- Zr3B3N (Cmcm, No. 63), spin-orbit: if heavy: r2SCAN electrical resistivity of a square nanowire 8 nm wide at room temperature (r2SCAN, with any SOC correction) 56.9 μΩ cm
- Cs5GeAs3 (Pnma, No. 62): HSE06 average volume per atom 40.8 A^3/atom [experiment: volume 39.18 Å³/atom (diffraction)]